Simulation summary

## ordered Cd0.5Zn0.5S in P3m1
PBEsol+D3 results
effective mass of electrons: 0.15 mₑ

## B2 PtTi in Pm-3m
PET-OMat-S (machine-learned potential) results
E_f: -0.80 eV per atom

## strontium hafnium tin oxide (Sr2HfSnO6) in C2/m
GGA-PBE results
remark: without LO-TO splitting
highest Γ-point phonon frequency: 757 cm-1

## Pd-Au-Cu-Sn compound PdAu4Cu3Sn4 in C2/m, uniaxial strain ε = -3.6% along [001]
r²SCAN results
N(E) within ~0.4 eV of E_F: 0.318 states/eV per atom
uniaxial stress (tension positive): -4.401 GPa

## Ni-Au-Zn compound Ni5AuZn6 in Pmmm, uniaxial strain ε = -1% along [100]
GGA-PBEsol results
cell parameter a: 3.349 Å
b: 5.374 Å
cell parameter along the c axis: 8.065 Å
calculated density: 10.10 g/cc
mean nearest-neighbour distance: 2.503 Å
minimum first-shell coordination distance d_min of Zn: 2.472 Å

## La-Ni-In compound La2Ni2In in P4/mbm, [100]–[001] shear strain: +2.25%
LDA results
N(E) within ~0.2 eV of E_F: 0.655 states/eV per atom

## zinc cobalt selenide (ZnCo2Se4) in Fd-3m
GGA-PBE results
V/N: 18.9 A^3/atom

## manganese(II,III) oxide in Fd-3m, under 8 GPa
SevenNet-l3i5 (machine-learned potential) results
V/N: 10.8 A^3/atom
experiment: Mn3O4 (I41/amd) at ambient pressure: volume = 11.16 Å³/atom (diffraction)

## lead bismuth tantalum oxide (Pb2BiTaO6) in P4/mmm
SevenNet-0 (machine-learned potential) results
remark: without LO-TO splitting
highest Γ-point phonon frequency: 762 cm-1

## Co-Pd compound CoPd in Pmmn
PET-OMat-S (machine-learned potential) results
V/N: 13.3 A^3/atom

## tungsten tin sulfide (WSnS4) in P-6m2, (0001) plane strained biaxially by -2.4%
PBE+D3(BJ) results
cell parameter a: 3.281 Å
cell parameter along the c axis: 12.06 Å
calculated density: 6.361 g/cc
mean nearest-neighbour distance: 2.477 Å
minimum first-shell coordination distance d_min of S: 2.436 Å
largest S–ligand distance in the first coordination shell: 2.518 Å

## ordered In0.4Ga0.2Al0.4Sb in Cm, (001) plane strained biaxially by -4.5%
vdW-DF2 results
E_strain: 31.28 meV/atom
average in-plane normal stress (+ tensile, − compressive): -3.272 GPa

## ordered SrZr0.5Ti0.5O3 in P4/mmm, under 10 GPa
PBE0 results
calculated electronic band gap: 4.69 eV

## Sr2MnAs2O9 in C2/c
PBE+U results
V/N: 13.3 A^3/atom

## Al3P2As in P3m1, uniaxial strain ε = -1.5% along [0001]
GGA-PBEsol results
V/N: 21.1 A^3/atom

## stishovite (silica) in P42/mnm
PBE+D2 results
ε_∞ (isotropic average): 3.448
experiment: SiO2 (amorphous): electronic permittivity = 2.098 (extrapolated from visible refractive index, refractive index dispersion)